First-principles data

| formula | symmetry | system | experiment | method | remark | result |
|---|---|---|---|---|---|---|
| matlockite (PbFCl) | - | (100) in-plane biaxial strain of -2% | unstrained PbFCl (P4/nmm): volume 20.32 Å³/atom (diffraction) | LDA | - | mean atomic volume 19 Å^3/atom |
| ordered In0.25Ga0.75N | P-6m2 | - | - | LDA | doubtful: it includes the strain energy of another functional's geometry | formation energy -0.3 eV atom⁻¹ |